Simulation summary

PBE gives V3MnLi2O8 (P63mc) (shear strain of +4.5% between the [1-100] and [0001] directions) a magnetization M of 0.57 μ_B/atom.

PET-MAD-S 1.6+D3(BJ) (machine-learned potential) predicts that ScYN2 (C2/m) (+1% biaxial strain parallel to (001)) has a cell volume per atom of 13.1 Å^3/atom.

PBE predicts that LaYS3 (P3m1) (+1% uniaxial strain along [11-20]) has a cell volume per atom of 25.2 Å^3/atom.

SCAN gives VPbO3 (P4mm) (treated as non-magnetic) a near-Fermi-level density of states (DOS, window half-width ≈ 0.4 eV) of 0.359 states/eV per atom.

r2SCAN predicts that SnTiBa2O6 (P4/mmm) has an E_f of -2.95 eV per atom.

WC+SOC predicts that body-centered cubic Au (remark: doubtful) has a near-Fermi-level density of states (DOS, window half-width ≈ 0.2 eV) of 0.294 states/eV per atom.

PBE gives anatase-type ZrO2 (I41/amd) a cell volume per atom of 14.6 Å^3/atom. When ZrO2 (P21/c) is measured, the volume is 11.88 Å³/atom (diffraction).

PBEsol gives a 2D sheet of SnHfS4 (+3% uniaxial strain along the shortest lattice vector) a strain energy of 7.325 meV/atom and a uniaxial stress as force per unit width (positive for tension) of 2.075 N/m.

PBEsol predicts that Cu (Fm-3m) has a mean nearest-neighbour distance of 2.522 Å, a unit-cell parameter a of 3.566 Å and a Cu-site bond length averaged over the 12 nearest neighbours of 2.522 Å. In the lab, it shows a = 3.61 Å (cubic).

HSE06@PBE predicts that Cd4SeTe3 (P3m1) (-2% biaxial strain parallel to (0001)) has a calculated Eg^dir of 0.965 eV.

PBE0@PBE predicts that a 2D sheet of CaBr2 (constrained to the PbBr2 lattice) has an ionisation energy of 8.70 eV.

GW (G0W0 from PBE) gives Bi2Mg2Ca (P-3m1) (+1% biaxial strain parallel to (0001)) a calculated Eg of 0.94 eV.

PBEsol predicts that Ti2PdNiSi4 (Pm) has a frequency of the lowest Γ-point optical mode (negative values denote imaginary frequencies) of 96.82 cm^-1.

rSCAN predicts that NiFe (R-3m) has a calculated Eg of 0.00 eV.

MACE-MPA-0 (machine-learned potential) predicts that FeSi-type CoSi (constrained to the CoGe lattice) (remark: without LO-TO splitting) has a highest optical phonon frequency at Γ of 348 cm^-1. When unstrained CoSi (P213) is measured, the highest zone-centre phonon is 420 cm⁻¹ (single crystal, infrared reflectivity).

PBEsol gives beta-Ge3N4 (-1.2% biaxial strain parallel to (0001)) a unit-cell parameter a of 7.960 Å, a lattice parameter c of 3.103 Å, a theoretical density of 5.343 g cm⁻³, a mean nearest-neighbour distance of 1.826 Å, a shortest center-to-vertex distance in the N coordination polyhedron of 1.820 Å and a longest N–neighbour distance in the first coordination sphere of 1.837 Å. Measurements on unstrained Ge3N4 (P63/m) find a = 8.038, c = 3.074 Å (powder). Measurements on unstrained Ge3N4 (phase not stated) find a density of 5.2 g/cm³.

PBE+U predicts that CuV3P4O16 (Pm) has a magnetization M of 0.25 μ_B/atom.

LDA gives PdAuAg6 (P4/mmm) (-0.8% biaxial strain in the (001) plane) a near-Fermi-level density of states (DOS, window half-width ≈ 0.2 eV) of 0.228 states/eV per atom.

PET-MAD-S 1.6+D3(BJ) (machine-learned potential) predicts that SrLi4N2 (I41/amd) (-0.5% biaxial strain parallel to (001)) has a strain energy of 0.273 meV/atom and an average in-plane stress (σxx + σyy)/2 (tensile > 0) of -0.670 GPa.

PBE gives Al2NiRu (P4/mmm) (uniaxially strained by +2.4% along [001]) an electronic density of states at the Fermi level N(EF) of 0.345 states/eV per atom, an average vF of 5.406 10⁵ m/s and a uniaxial stress σ (positive in tension) of 5.286 GPa.

HSE06@PBE gives a 2D sheet of MoS2 a calculated Eg of 2.39 eV.

PBEsol gives NiFe2MnB2 (Fmm2) a unit-cell parameter a of 4.177 Å, a lattice constant b of 7.078 Å, a lattice parameter c of 7.055 Å, a theoretical density of 7.864 g cm⁻³, a mean nearest-neighbour distance of 2.121 Å and a shortest center-to-vertex distance in the Ni coordination polyhedron of 2.136 Å.

r2SCAN predicts that Ti3ZrN4 (Cmmm) has a longest Ti–neighbour distance in the first coordination sphere of 2.171 Å.

PBE gives NbTaLi2O6 (R3) (-2% biaxial strain parallel to (0001)) a calculated Eg^dir of 3.587 eV.

PBEsol predicts that TiPb2NbO6 (Pmm2) has a cell volume per atom of 12.7 Å^3/atom.

PBE predicts that wurtzite InSb (P63mc) has a bulk elastic modulus of 38 GPa. As measured, InSb (F-43m) has a bulk modulus of 46.7 GPa.

r2SCAN gives HfGe3O8 (I4/mmm) a cell volume per atom of 9.5 Å^3/atom.

PBE gives a 2D sheet of ReMoS4 (+0.5% uniaxial strain along the shortest lattice vector) a near-Fermi-level density of states (DOS, window half-width ≈ 0.2 eV) of 0.512 states/eV per atom.

PET-OMat-S (machine-learned potential) gives ReSnS4 (P-6m2) (remark: doubtful: it includes the strain energy of another functional's geometry) an E_f of -0.11 eV per atom.

PBEsol gives Re6IrPd (P-6m2) a calculated Eg of 0.00 eV.

MACE-MPA-0 (machine-learned potential) predicts that YScGaN3 (I4mm) has an E_f of -1.11 eV per atom.

rev-vdW-DF2 predicts that Al2B4N5P (Cm) has a unit-cell parameter a of 14.19 Å, a lattice constant b of 2.819 Å, a lattice parameter c of 9.326 Å, a theoretical density of 2.338 g cm⁻³, a mean nearest-neighbour distance of 1.571 Å and a conventional unit-cell parameter β of 131.0 deg.